First-principles data

CrP4 (chromium tetraphosphide) (space group C2/c) / rev-vdW-DF2 / longitudinal speed of sound 8.24 km/s / transverse speed of sound 5.12 km/s / Debye temperature 673 K
BaMn2P2 (space group I4/mmm) / RPBE / longitudinal speed of sound 4.39 km/s / transverse speed of sound 2.64 km/s / Debye temperature 312 K; vs expt.: Debye temperature = 348 K (ThCr2Si2-type tetragonal, single crystal, calorimetric, low-temperature heat capacity)
thiospinel CuRh2S4 / optB88-vdW / longitudinal speed of sound 5.32 km/s / transverse speed of sound 2.46 km/s / Debye temperature 319 K
CuDyGe (space group P63mc) / optB88-vdW / longitudinal speed of sound 4.35 km/s / transverse speed of sound 2.52 km/s / Debye temperature 309 K
Laves phase CsBi2 (space group Fd-3m) / revPBE / longitudinal speed of sound 2.20 km/s / transverse speed of sound 1.12 km/s / Debye temperature 108 K; vs expt.: Debye temperature = 123 K (single crystal, calorimetric, low-temperature specific heat)
ErAG (erbium aluminium garnet) / r2SCAN+rVV10 / longitudinal speed of sound 7.39 km/s / transverse speed of sound 4.26 km/s / Debye temperature 642 K; vs expt.: Debye temperature = 630 K
CsSCN (caesium thiocyanate) (space group Pnma) / optB88-vdW / longitudinal speed of sound 2.78 km/s / transverse speed of sound 1.35 km/s / Debye temperature 149 K; vs expt.: Debye temperature = 132 K (from elastic constants, from room-temperature ultrasonic elastic constants)
In (indium metal) (space group I4/mmm) / vdW-DF2 / longitudinal speed of sound 1.99 km/s / transverse speed of sound 0.636 km/s / Debye temperature 61.9 K; vs expt.: longitudinal speed of sound = 2.56 km/s (polycrystal, 293 K), transverse speed of sound = 710 m/s (A6 (tetragonal)), Debye temperature = 108 K